First-principles data

NaCrNbO5 (C2/c); PBE+U; ΔH_f: -2.46 eV atom⁻¹
Co4TiSiO8 (No. 1); PBE+U; net spin moment: 0.00 μ_B/atom
Ru4Pt2NiAl7 (P4mm), -0.8% uniaxial strain along [110]; GGA-PBEsol; N(E) within ~0.4 eV of E_F: 0.447 states/eV per atom; E(ε) − E(0): 0.802 meV atom⁻¹; σ (uniaxial, tension positive): -2.409 GPa
Sr2TiSnO6 (I4/m), +2.4% biaxial strain in the (001) plane; optB88-vdW; E(ε) − E(0): 12.10 meV atom⁻¹; average in-plane stress (σ_xx + σ_yy)/2 (tensile > 0): 6.103 GPa
Sr2ZrTiO6 (P4/mmm); SevenNet-0 (machine-learned potential); ΔH_f: -3.19 eV atom⁻¹
TiTaW2 (No. 164); EAM (force field); atomic volume: 16.7 Å³ per atom
PbZnO2 (No. 51); rVV10; effective mass of electrons: 0.41 mₑ
BaCuRuAs2 (No. 119), +0.5% isotropic strain within the (001) plane; r²SCAN; calculated band gap: 0.00 eV
TiNbGe2Si2 (No. 5); GGA-PBE; calculated band gap: 0.00 eV
InAlN2 (No. 156), ε_[0001] = -1.5%, uniaxial; HSE06@PBE; calculated band gap: 2.20 eV [measured: Al0.5In0.5N (alloy, wurtzite, P63mc): optical gap 2.56 eV (film, sputtered on sapphire, degenerate n-type 10^20-10^21 cm-3, Burstein-Moss shifted)]
Ti3Ni3GeSi2 (P-62m), at 12 GPa; SevenNet-l3i5 (machine-learned potential); atomic volume: 12.6 Å³ per atom
C15 NbCo2 (Fd-3m), -1.5% biaxial strain in the (001) plane; GGA-PBE; calculated band gap: 0.00 eV [measured: unstrained NbCo2 (MgCu2 type, Fd-3m): band gap 0 eV (a metal, no gap)]
HfZrTa2O8 (P-4m2); GGA-PBE; density: 9.521 g cm⁻³; average nearest-neighbor distance: 2.064 angstrom; cell length a: 3.592 angstrom; c-axis lattice parameter: 10.27 angstrom; ⟨d_NN⟩ (Ta site, 4-fold coordination): 2.050 angstrom
CoNi3 (No. 166), +3% isotropic strain within the (0001) plane; r²SCAN; N(E) within ~0.2 eV of E_F: 1.177 states/eV per atom; mean Fermi speed: 3.119 10⁵ m/s; spin polarization near E_F: -76.24 %; largest local magnetic moment (spin contribution): 1.924 Bohr magnetons [measured: unstrained CoNi3 (Fm-3m): ordered moment 1.9 μB (for Co, neutron diffraction)]
ceria (CeO2) (Fm-3m); DFT-LDA (remark: without LO-TO splitting); top zone-centre optical mode: 446 cm-1 [measured: highest zone-centre phonon 465 cm⁻¹ (fluorite)]
Eu2SeTe (No. 166), -1.6% isotropic strain within the (0001) plane; GGA-PBE; mean Fermi speed: 1.466 10⁵ m/s; largest local magnetic moment (spin contribution): 6.600 Bohr magnetons; E(ε) − E(0): 3.947 meV atom⁻¹; average in-plane stress (σ_xx + σ_yy)/2 (tensile > 0): -1.133 GPa
In2GaYN4 (No. 82); SevenNet-l3i5 (machine-learned potential); Voigt–Reuss–Hill shear modulus: 44.11 GPa; E_VRH: 119.5 GPa; C11: 169.6 GPa; C12: 118.3 GPa; C13: 119.7 GPa; C33: 174.6 GPa
ZrP2S6 (Fdd2), -2.4% biaxial strain in the (100) plane; HSE06@PBE; calculated direct band gap: 3.301 eV
Rb2CsScF6 (No. 87), -2.4% isotropic strain within the (110) plane; r²SCAN; effective mass of electrons: 0.52 mₑ
MgZn3O4 (No. 156), ε_[1-100] = +0.8%, uniaxial; rigid-ion Morse (force field); atomic volume: 11.7 Å³ per atom
TiAl (No. 187); GGA-PBE; atomic volume: 16.7 Å³ per atom
TiSO5 (No. 62), ε_[010] = -2%, uniaxial; CHGNet 0.3.0 (machine-learned potential); E(ε) − E(0): 1.827 meV atom⁻¹; σ (uniaxial, tension positive): -2.184 GPa
Ni3Cd3AlAs (No. 25); r²SCAN; N(E) within ~0.2 eV of E_F: 0.353 states/eV per atom
CsNa2NiF5 (No. 127); PBE+U; net spin moment: 0.22 μ_B/atom
HfNbSe4 (No. 10); DFT-LDA; N(E) within ~0.2 eV of E_F: 0.437 states/eV per atom
La2Si2O7 (No. 227), ε_[001] = -1.6%, uniaxial; HSE; calculated direct band gap: 5.504 eV
Ga3PAs2 (No. 156); rSCAN; atomic volume: 21.9 Å³ per atom
RbCuAlN2 (No. 115), -1% isotropic strain within the (001) plane; MACE-MPA-0 (machine-learned potential); E(ε) − E(0): 1.253 meV atom⁻¹; average in-plane stress (σ_xx + σ_yy)/2 (tensile > 0): -1.236 GPa
GeO, isolated sheet; r²SCAN; E_vac − E_VBM: 5.98 eV
pyrite IrO2, +1% isotropic strain within the (111) plane; GGA-PBEsol; cell length a: 4.883 angstrom; density: 12.79 g cm⁻³; average nearest-neighbor distance: 1.992 angstrom; minimum first-shell coordination distance d_min of Ir: 1.987 angstrom; longest center-to-vertex distance in the Ir coordination polyhedron: 2.009 angstrom; out-of-plane strain normal to (111): -0.745 % [measured: unstrained IrO2 (P42/mnm): density 11.7 g/cm³]
AgCrGe2O6 (No. 15); PBE+U; ΔH_f: -1.87 eV atom⁻¹
Ga8PAs7 (No. 8), +3.6% shear deformation between [001] and [010]; PBE+D3(BJ); calculated band gap: 0.17 eV